Computed values

trigonal CaMn₂Sb₂ (P3̄m1, trigonal), (0001) biaxial strain, ε = -0.8% | GGA-PBEsol | largest local spin magnetic moment μ_spin: 3.630 Bohr magnetons | energy relative to the unstrained structure: 0.854 meV per atom | mean in-plane stress σ_∥ (positive = tensile): -0.579 GPa; vs lab value: unstrained CaMn2Sb2 (P-3m1): ordered moment = 3.46 μB (for Mn, neutron diffraction)